| crystal | space group | case | theory | remark | result | measured |
|---|---|---|---|---|---|---|
| GeSi5N8 | I-4 | Al_Si (site 2 of 2), 1/10 substitution | HSE06+D3(BJ) | - | theoretical width of the largest electronic gap close to EF 4.351 eV; theoretical E_LUMO − E_HOMO 0.000 eV; total magnetization of the cell 1 μB; maximum local spin moment 0.075 μB | - |
| InF3 | R-3c | - | HSE06@PBE | - | theoretical width of the largest electronic gap close to EF 6.357 eV; theoretical E_LUMO − E_HOMO 6.357 eV | band gap = 8.2 eV |
| WSeTe | P-6m2 | Mo substituting for W (next to 6 Te), 1 in 8 | HSE06@PBE | - | theoretical width of the largest electronic gap close to EF 1.074 eV; theoretical E_LUMO − E_HOMO 1.074 eV | - |
| rhombohedral BiFeO3 | R3c | Mn_Fe, 1/6 substitution | HSEsol | doubtful | theoretical width of the largest electronic gap close to EF 1.831 eV | - |
| NaCu7O4 | C2/m | - | DFT (LDA) | - | theoretical width of the largest electronic gap close to EF 0.832 eV; theoretical E_LUMO − E_HOMO 0.832 eV | - |
| TiS3 | - | sheet | hybrid DFT (HSE06) | - | theoretical width of the largest electronic gap close to EF 1.133 eV; theoretical E_LUMO − E_HOMO 1.133 eV | - |
| Al2AsSb | P-4m2 | Sb_As^0, 32 atoms per supercell | HSE06@PBE | - | theoretical width of the largest electronic gap close to EF 1.365 eV; theoretical E_LUMO − E_HOMO 1.365 eV | - |
| LiGaS2 | I-42d | As_S, 1/16 substitution | HSE06@PBE | - | theoretical width of the largest electronic gap close to EF 1.687 eV; theoretical E_LUMO − E_HOMO 1.450 eV; total magnetization of the cell 1 μB; maximum local spin moment 0.290 μB | LiGaS2 (Pna21): optical gap = 4.02 eV (at 80 K, from a Tauc plot of absorption, on a single crystal) |